DFT results

Crystal	Symmetry	System	Theory	Result	expt.
CoPtSe4	P2/m	-	GGA-PBEsol	density of states within about 0.2 eV of the Fermi energy 0.345 states/eV per atom	-
ZrRuGa	Imma	-	GGA-PBEsol	density of states within about 0.2 eV of the Fermi energy 0.993 states/eV per atom; G_H 67.87 GPa; VRH Young's modulus 180.9 GPa; intraband plasma frequency ω_p (isotropic average) 3.732 eV; (ρλ)_avg over directions 11.55 10⁻¹⁶ Ω m²; VRH Poisson's ratio 0.333	-
ordered ZnS0.25Se0.5Te0.25	Cmmm	-	r2SCAN meta-GGA	density of states within about 0.2 eV of the Fermi energy 0.178 states/eV per atom; G_H 37.79 GPa; VRH Young's modulus 97.58 GPa; VRH Poisson's ratio 0.291; longitudinal sound velocity v_l (polycrystalline) 4.536 km/s; v_t (polycrystal) 2.462 km/s	-
In2Al2N3Sb	Cm	-	HISS+SOC	density of states within about 0.2 eV of the Fermi energy 0.085 states/eV per atom	-
hexagonal Mn3Ge	P6_3/mmc	ε_biax = +2.4% in the (0001) plane, all other strains zero	GGA-PBEsol	density of states within about 0.2 eV of the Fermi energy 1.211 states/eV per atom; spin polarization near E_F 36.95 %; largest atomic spin magnetic moment 1.579 Bohr magnetons; E_strain 18.77 meV/atom; half-trace of the in-plane stress tensor (compression negative) 10.64 GPa	unstrained Mn3Ge (hexagonal, breathing kagome, P63/mmc): ordered moment = 2.2 μB (for Mn, 10 K, polarized neutron diffraction)
Ta2W4Ti	R-3m	-	optB88-vdW	density of states within about 0.2 eV of the Fermi energy 0.999 states/eV per atom	-
SrCaPt2Ga	Imm2	-0.5% biaxial strain in the (010) plane	HSEsol	density of states within about 0.2 eV of the Fermi energy 0.278 states/eV per atom; E_strain 0.539 meV/atom; half-trace of the in-plane stress tensor (compression negative) -0.778 GPa	-
CaAgSiGe2	I4mm	-	AM05	density of states within about 0.2 eV of the Fermi energy 0.248 states/eV per atom	-
TiMoSi3C5	P3m1	+2% biaxial strain in the (0001) plane	GGA-PBEsol	density of states within about 0.2 eV of the Fermi energy 0.340 states/eV per atom; E_strain 11.89 meV/atom; half-trace of the in-plane stress tensor (compression negative) 8.207 GPa	-
La2PdPt	Amm2	in the unit cell of La2PdCu	HSE06 hybrid DFT	density of states within about 0.2 eV of the Fermi energy 0.621 states/eV per atom; average electron speed at the Fermi level 5.724 10⁵ m/s	-
LaPtZn	P-6m2	-	WC	density of states within about 0.2 eV of the Fermi energy 0.647 states/eV per atom; average electron speed at the Fermi level 4.639 10⁵ m/s	-
InTi5	P-6m2	at 10 GPa	HSE06 hybrid DFT	density of states within about 0.2 eV of the Fermi energy 0.539 states/eV per atom	-
Hf2Pt3Al	R-3m	-	r2SCAN+D3(BJ)	density of states within about 0.2 eV of the Fermi energy 0.795 states/eV per atom	-
Sn2GePb5	Pm	(001) biaxial strain, ε = +4.5%	GGA-PBEsol	density of states within about 0.2 eV of the Fermi energy 0.281 states/eV per atom; E_strain 25.94 meV/atom; half-trace of the in-plane stress tensor (compression negative) 2.345 GPa	-
MgZnPbSnSe4	P2/m	on the lattice of MgZnPbSnS4	GGA-PBEsol	density of states within about 0.2 eV of the Fermi energy 0.076 states/eV per atom	-
B20 PtAl	P2_13	uniaxial strain ε = +1.2% along [111]	r2SCAN meta-GGA	density of states within about 0.2 eV of the Fermi energy 0.194 states/eV per atom; E_strain 1.394 meV/atom; σ (uniaxial, tension positive) 2.521 GPa	-
Ba2VO4	I4/mmm	+1% biaxial strain in the (100) plane	PBEsol+SOC	density of states within about 0.2 eV of the Fermi energy 0.558 states/eV per atom; largest atomic spin magnetic moment 0.705 Bohr magnetons; maximum absolute local orbital moment 0.043 Bohr magnetons	-
Ti4GaGe	P4/mmm	-	HSE06 hybrid DFT	density of states within about 0.2 eV of the Fermi energy 0.273 states/eV per atom	-
Hf2ZrN	Cmmm	-	HSE06 hybrid DFT	density of states within about 0.2 eV of the Fermi energy 0.312 states/eV per atom; average electron speed at the Fermi level 5.144 10⁵ m/s	-
HfMo3C2N2	P-3m1	on the lattice of NbMo3C2N2	HSE06 hybrid DFT	density of states within about 0.2 eV of the Fermi energy 0.144 states/eV per atom	-
Zr2Cu3In2	R-3m	-	r2SCAN meta-GGA	density of states within about 0.2 eV of the Fermi energy 0.602 states/eV per atom	-
WMoSn	I4/mmm	-	HSE12s	density of states within about 0.2 eV of the Fermi energy 0.228 states/eV per atom	-
ordered Ga0.75Al0.25P0.5Sb0.5	P3m1	-	MS-PBEl	density of states within about 0.2 eV of the Fermi energy 0.032 states/eV per atom	-
SrCaPt3Zn	R3m	at 15 GPa	HSE06 hybrid DFT	density of states within about 0.2 eV of the Fermi energy 0.200 states/eV per atom	-